{"compound": "Fe-Co-Ni compound Fe₂Co₃Ni₃", "space_group": "P4mm", "method": "EAM (force field)", "compression modulus [GPa]": 160}
{"compound": "ordered MgSi₀.₅Ge₀.₅As₂", "space_group": "I4̄", "method": "SevenNet-0 (machine-learned potential)", "compression modulus [GPa]": 53}
{"compound": "Mg-Y-Ni-Cu compound MgY₂NiCu", "space_group": "Cmmm", "method": "PET-OMat-S (machine-learned potential)", "compression modulus [GPa]": 63}
{"compound": "fergusonite lanthanum niobate", "method": "DFT (r2SCAN)", "compression modulus [GPa]": 102, "lab value": "bulk modulus = 111 GPa (high-pressure study to 3.3 GPa)"}
{"compound": "ordered Hg₀.₈Zn₀.₂Se", "space_group": "R3m", "method": "PET-OMAD-S (machine-learned potential)", "compression modulus [GPa]": 52}
{"compound": "Li4Zn4AsP3", "space_group": "P-43m", "method": "DFT-PBE", "compression modulus [GPa]": 61}
{"compound": "GeAs₃", "space_group": "Im3̄m", "method": "DFT-PBEsol", "compression modulus [GPa]": 87}
{"compound": "Hg2TeS", "space_group": "P-4m2", "method": "DFT-PBEsol", "compression modulus [GPa]": 49}
{"compound": "BeZnTa6Ga2", "space_group": "Amm2", "method": "PET-OMat-S (machine-learned potential)", "compression modulus [GPa]": 172}
{"compound": "ordered Mg₂Si₀.₅Ge₀.₅", "space_group": "P4/mmm", "method": "DFT (LDA)", "compression modulus [GPa]": 59}
{"compound": "Te₄Se₅", "space_group": "P1", "method": "DFT-PBEsol", "compression modulus [GPa]": 32}
{"compound": "In3GaSeS3", "space_group": "Pm", "method": "PBE+D3(BJ)", "compression modulus [GPa]": 29}
{"compound": "AuCuO4F2", "space_group": "C2", "method": "PBE+D3(BJ)", "compression modulus [GPa]": 32}
{"compound": "Hf₂Zr₆C₃N₅", "space_group": "C2", "method": "PET-MAD-S 1.6 (machine-learned potential)", "compression modulus [GPa]": 209}
{"compound": "ordered Ta₀.₅Nb₀.₅As₀.₅P₀.₅", "space_group": "Pc", "method": "DFT-PBE", "compression modulus [GPa]": 182}
{"compound": "ordered Mg₀.₅Cd₀.₂₅Zn₀.₂₅O", "space_group": "P3m1", "method": "SevenNet-l3i5 (machine-learned potential)", "compression modulus [GPa]": 109}